First-principles data

Within DFT-PBEsol, LuAgSe2 (P-421m) is found to have a C13 of 47.92 GPa, a C33 of 83.27 GPa, a C44 of 34.79 GPa, a VRH Poisson's ratio of 0.286, a v_L (polycrystal) of 3.572 km s⁻¹ and a shear sound speed (polycrystalline) of 1.955 km s⁻¹.
Within hybrid DFT (HSE06), Cu2Mo2O7 (P-1) is found to have a theoretical direct gap E_g,dir of 2.244 eV, a shear modulus (VRH average) of 17.32 GPa, a Young's modulus E in the Hill approximation of 47.65 GPa, a VRH Poisson's ratio of 0.375, a v_L (polycrystal) of 4.196 km s⁻¹ and a shear sound speed (polycrystalline) of 1.875 km s⁻¹.
Experiment gives FeCo (Pm-3m) an ordered moment of 2.9 μB (for Fe). Within mBEEF, α′-FeCo is found to have a density of states N(E) averaged over approximately E_F ± 0.2 eV of 0.396 states/eV per atom, a ⟨v_F⟩ of 5.944 10⁵ m/s, a spin polarization near the Fermi level of -34.15 % and a maximum spin magnetic moment on a single atom of 3.010 μB.
NbTa₂ZrHfC₅ (Imm2) (-1.5% biaxial strain in the (001) plane) was studied in DFT (r2SCAN), where its theoretical band gap E_g equals 0.0 eV.
Measurements on Ta (Im-3m) find a volume of 18.01 Å³/atom (diffraction). elemental tantalum (Ta) (Im3̄m) was studied in DFT-PBEsol, where its mean atomic volume equals 18 Å3/atom.
Within SevenNet-0 (machine-learned potential), Pt₂CoFe₃ (C2/m) (remark: without LO-TO splitting) is found to have a maximum zone-center phonon frequency (no LO-TO splitting) of 224 cm-1.
Mn₂Cu₂TeO₆ (C2/m) was studied in DFT-PBEsol (remark: not the ground state), where its density of states N(E) averaged over approximately E_F ± 0.4 eV equals 0.162 states/eV per atom, its spin polarization near the Fermi level equals 96.24 % and its maximum spin magnetic moment on a single atom equals 3.298 μB.
Within DFT-PBEsol, calcium indium oxide (CaIn₂O₄) (I4/mmm) is found to have an enthalpy of formation of -1.9 eV/atom.
Within hybrid DFT (HSE06), Zr₃O (R3̄c) (+2.25% uniaxial strain along [11-20], other dimensions held) is found to have a theoretical band gap E_g of 0.0 eV.
Within r2SCAN+rVV10, tin dibromide (SnBr₂) (Pnma) (-1.5% uniaxial strain along [001]) is found to have a mean atomic volume of 31 Å3/atom.
In the lab, LuAsO4 (I41/amd) shows a volume of 12.53 Å³/atom (diffraction). Within N12, zircon-type lutetium orthoarsenate is found to have a mean atomic volume of 13 Å3/atom.
C₃H₁₂InN (R3m) was studied in M06, where its theoretical direct gap E_g,dir equals 6.663 eV.
MnYC₂ (Cmcm) (spins 90° spiral) was studied in DFT (LDA) (remark: doubtful: it includes the strain energy of another functional's geometry), where its energy relative to the ferromagnetically initialized state equals 2.342 meV per Mn atom.
Within DFT (r2SCAN), Sc2TaFe (Imm2) is found to have a B_0 of 109 GPa.
Y5ScSb6 (C2/m) (+1.5% biaxial strain in the (001) plane, other dimensions held) was studied in PET-OMat-S (machine-learned potential), where its E_strained − E_unstrained equals 5.259 meV per atom and its mean in-plane normal stress in the tension-positive convention equals 1.854 GPa.
Within DFT (r2SCAN), Ni₇Mo₂ (C2/m) is found to have a reflectivity at 589 nm of 69.10 %, a n at 589 nm of 3.356, a n at 193 nm of 0.895 and an extinction coefficient κ (λ = 193 nm) of 1.984.